First-principles data

FeCo (R-3m) by GGA-PBEsol => density 8.883 g/cm³, mean distance to the nearest neighbour 2.472 Å, lattice constant a 2.479 Å, lattice constant c 12.10 Å, mean distance from the Fe site to its 12 nearest neighbours 2.476 Å; vs observed: FeCo (wairauite, Pm-3m): density = 8.23 g/cm³ (calculated from X-ray cell)
NaNbO3 (Amm2) by PBE0@PBE => calculated smallest direct gap 5.484 eV; vs observed: NaNbO3 (Pbcm): smallest direct gap = 4.45 eV (295 K, spectroscopic ellipsometry)
AuP2Cl (Cmcm, No. 63), P = 1.5 GPa by PET-OMAD-S (machine-learned potential) (remark: doubtful: it relaxed to a cell whose proportions differ from the given one's by over 8%) => volume 19.5 Å³/atom
gallium aluminum phosphide Ga3AlP4 (Cm, No. 8) by MACE-MPA-0 (machine-learned potential) => volume 20.9 Å³/atom
BaFe2P2O8 (P-1), +2.4% uniaxial strain along [010], other dimensions held by r²SCAN => mean distance to the nearest neighbour 1.724 Å, shortest distance from Ba to its first shell of neighbours 2.869 Å, longest distance from Ba to its first shell of neighbours 3.592 Å
2H-InSe (P6_3/mmc, No. 194), P = 2 GPa by PET-OMat-S+D3(BJ) (machine-learned potential) => shear modulus (Hill average) 18.64 GPa, Young's modulus (Hill average) 48.91 GPa, elastic constant C11 73.72 GPa, elastic constant C12 32.18 GPa, elastic constant C13 24.29 GPa, elastic constant C33 80.98 GPa
GaB2Al3P6 (P31m, No. 157) by GGA-PBEsol => density 2.900 g/cm³, mean distance to the nearest neighbour 2.135 Å, lattice constant a 6.244 Å, lattice constant c 6.073 Å, mean distance from the P site to its first shell of neighbours 2.129 Å
Cd4S3Se (P3m1, No. 156), -1.5% (0001) biaxial strain, out-of-plane dimension fixed by optB88-vdW => mean electron mass 0.10 m_e
lithium chloride LiCl (P6_3mc, No. 186), biaxial ε_∥ = -2.4%, (0001) plane by GGA-PBE => volume 20.4 Å³/atom; vs observed: unstrained LiCl (Fm-3m): volume = 17.00 Å³/atom (diffraction)
B3 BeSe by PBE+D3 => calculated smallest direct gap 4.159 eV; vs observed: smallest direct gap = 5.5 eV (zincblende, direct gap at zone centre)
In7AlP3Sb5 (P3m1, No. 156) by GGA-PBEsol => energy of formation -0.08 eV/atom
TiO2(B) (C2/m, No. 12), biaxial ε_∥ = -3%, (001) plane by GFN1-xTB (tight binding) (remark: doubtful) => mean electron mass 2.12 m_e; vs observed: unstrained TiO2 (anatase, I41/amd): electron mass = 1 m_e (single crystal)